Simulation summary

HSE06 run on IrGe₂ (space group No. 225) (remark: doubtful: it includes the strain energy of another functional's geometry) finished: formation energy = -0.30 eV/atom
HSE06 run on CsRu₂As₂(101) slab (space group No. 139), 3.9 Å slab finished: theoretical band gap = 0.00 eV
r2SCAN+D4 run on sodium trithiocarbonate (Na₂CS₃) (space group No. 15), neutral S_{C} defect, 36-atom cell, chemical potentials of the pure elements finished: formation energy = -0.21 eV
r²SCAN run on Mo₃WPt₈ (space group No. 71) finished: mean distance from W to its 14 nearest neighbours = 2.871 Å
HSE06 run on ZrPdIn₂(001) slab (space group No. 63), 3.5 Å slab (remark: doubtful: it includes the strain energy of another functional's geometry) finished: surface energy = 1.59 J/m2
HSE06 run on Zr₂In₉ (space group No. 164), Ta_{Zr} defect, 1/6 substitution finished: substitution energy = 2.05 eV
HSE06 run on P₄N₆O (space group No. 58) finished: lattice constant a = 6.124 Å, lattice constant b = 6.855 Å, lattice constant c = 6.826 Å
PBEsol run on WMo2Ru3 (space group P-6m2) finished: elastic constant C33 = 592.3 GPa, elastic constant C44 = 121.7 GPa, Poisson's ratio (Hill average) = 0.313, longitudinal speed of sound in a polycrystal = 6.110 km/s, transverse speed of sound in a polycrystal = 3.187 km/s, elastic Debye temperature = 436.6 K
rev-vdW-DF2 run on Ta₂Te₈ICl (space group No. 1) finished: energy of mixing from TaTe4I and TaTe4Cl in the P-1 structure = 4.934 meV/atom
PBEsol run on PdAu7Ag4 (space group P-1), neutral Ag-on-Au antisite (site 4 of 4), 24-atom cell, from the pure elements finished: formation energy = -0.03 eV
r2SCAN+SOC run on Pd₃AuSb₈(0001) slab (space group No. 148), 7.5 Å slab finished: density of states within about 0.2 eV of the Fermi level = 0.565 states/eV per atom
PBEsol run on Ba₂TiRuO₆ (space group No. 123), neutral Ru_{Ti} defect, supercell of 40 atoms finished: density of states within about 0.4 eV of the Fermi level = 0.428 states/eV per atom, spin polarisation near the Fermi level = -3.44 %, net spin moment of the cell = 4.975 μB, largest spin moment on one atom = 0.962 μB
HSE06 run on Ga₂PAs (space group No. 11) finished: theoretical smallest direct gap = 1.090 eV; vs observed: GaP0.5As0.5 (alloy, F-43m): smallest direct gap = 2.04 eV (polycrystal, 1e+17 carriers per cm³, 300 K, electroreflectance)
PBEsol run on BaRuIrGe2 (space group I-4m2), (100) surface, 17.1 Å film finished: density of states within about 0.2 eV of the Fermi level = 0.522 states/eV per atom
LDA+U run on TbPtP (space group No. 187) finished: density of states within about 0.2 eV of the Fermi level = 0.380 states/eV per atom, mean Fermi velocity = 4.836 10⁵ m/s, spin polarisation near the Fermi level = -2.05 %, largest spin moment on one atom = 5.945 μB
r²SCAN run on Ca₃CdZn₂N₂As₂ (space group No. 6) finished: mean distance from Ca to its 2 nearest neighbours = 2.447 Å, mean distance from Cd to its 2 nearest neighbours = 2.466 Å
SOGGA run on MgNi₄P₂(112̄0) slab (space group No. 166), 5.6 Å slab finished: work function = 4.62 eV
B3LYP run on Ga₇P₂Sb₅ (space group No. 8) finished: theoretical widest gap near the Fermi level = 0.368 eV, theoretical gap between filled and empty levels = 0.368 eV
optPBE-vdW run on Pd2ZnIn2 (space group P4/mbm), (100) surface, 10.3 Å film finished: work function = 4.59 eV
r2SCAN+rVV10 run on ScGeSb₃Te₇ (space group No. 156), Cl_{Te} defect (site 6 of 7), 1/28 substitution finished: theoretical widest gap near the Fermi level = 0.284 eV, theoretical gap between filled and empty levels = 0.000 eV
PBEsol run on TaIr2 (space group Cmmm), (010) surface, 12.0 Å film finished: work function = 5.09 eV
r2SCAN+rVV10 run on LaHfCo₁₀ (space group No. 47), neutral V_{Co} defect (site 2 of 5), 24-atom cell, chemical potentials of the pure elements (remark: doubtful: it includes the strain energy of another functional's geometry) finished: formation energy = 1.34 eV
LDA run on α-Ti (space group P63/mmc), (10-11) surface, 11.0 Å film finished: work function = 4.19 eV; vs observed: Ti (P63/mmc): work function = 4.33 eV
HSE06 run on Ba₂MgP₂(100) slab (space group No. 36), 4.4 Å slab finished: theoretical smallest direct gap = 1.559 eV
PBEsol run on Mg₂VO₄ (space group No. 227), Ga_{Mg} defect, 1/8 substitution finished: substitution energy = 2.74 eV
PBEsol run on MnAu5Cu (space group P4/mmm), neutral C interstitial, 28-atom cell, from the pure elements finished: formation energy = 3.12 eV
PET-OMat-S (machine-learned potential) run on TiCrAlC (space group No. 187), neutral Al_{Cr} defect, 32-atom cell, chemical potentials of the pure elements finished: formation energy = 0.93 eV
r2SCAN+rVV10 run on SrMgH₄(010) slab (space group No. 36), 13.3 Å slab finished: electron affinity = 1.89 eV
HSE06 run on Pt₃Au₁₂Ag (space group No. 123), Ga_{Au} defect (site 4 of 5), 1/24 substitution finished: density of states within about 0.4 eV of the Fermi level = 0.224 states/eV per atom
HSE06 run on LaZn₂GaGe(010) slab (space group No. 44), 8.6 Å slab finished: theoretical band gap = 0.00 eV
PBEsol run on LaAuO (space group R-3m), (11-20) surface, 6.1 Å film finished: electron affinity = 2.65 eV
N12-SX run on Rb₂TeSe₂ (space group No. 36) finished: theoretical band gap = 1.62 eV